Calculated properties

Calculations on CdSc2S4 [P-42m] with N12 yield a calculated band gap of 2.3 eV. Experiment gives CdSc2S4 (spinel, Fd-3m) a band gap of 2.3 eV.
With r²SCAN, we obtain for F6 Hg1 Rh1 [R-3] a calculated band gap of 0.3 eV.
Calculations on LiAgSe [Cmme] (on the lattice of LiAgS) with DSH yield a calculated band gap of 2.8 eV.
With r²SCAN, we obtain for Al5 W1 [R32] (+2.4% uniaxial strain parallel to [1-100]) a calculated band gap of 0.0 eV.
With HSE06, we obtain for Co5 Mn1 [P-62m] (remark: doubtful: it relaxed to a cell whose proportions differ from the given one's by over 8%) a calculated band gap of 0.0 eV.
With r²SCAN, we obtain for full-Heusler MnCo2Si (ε_biax = -0.5% in the (001) plane) a calculated band gap of 0.0 eV. Experimentally, unstrained MnCo2Si (full-Heusler, Fm-3m) has a band gap of 0 eV (metallic, no gap).
With HSE12s, we obtain for Ti2Co2Cu [Immm] a calculated band gap of 0.0 eV.
With PBEsol, we obtain for H6 Mn1 Na3 [R-3] (ε_biax = -1.2% in the (11-20) plane) a calculated band gap of 0.0 eV.
Calculations on H4 K1 N1 S4 W1 [I-4] with HSE06+D3 yield a calculated band gap of 2.9 eV.
Calculations on ScAlN2 [R-3m] (+2.25% shear strain between [1-100] and [11-20]) with r²SCAN yield a calculated band gap of 1.1 eV.
Calculations on orthorhombic LaScO3 (biaxially strained by +1.6% in the (001) plane, cell otherwise fixed) with evGW0@PBEsol yield a calculated band gap of 7.2 eV. As measured, unstrained LaScO3 (Pnma) has a band gap of 6.0 eV (onset of optical conductivity).
With B3PW91, we obtain for Ba1 Ca2 O2 Sr1 Te2 [P3m1] (ε_biax = +3.6% in the (0001) plane) a calculated band gap of 3.6 eV.
With HSE06, we obtain for Ge1 Mg2 Rh2 [C2/m] a calculated band gap of 0.0 eV.
Calculations on Hg2 S2 Se1 Te1 Zn2 [Pm] with r²SCAN (remark: doubtful: the gap is so narrow that the bands may be crossed or inverted) yield a calculated band gap of 0.0 eV.
Calculations on Ba1 Pb2 S3 [Immm] with PBEsol yield a calculated band gap of 1.5 eV.
Calculations on Ag2 Bi2 K3 Rb1 [Pm] with revPBE0 yield a calculated band gap of 1.9 eV.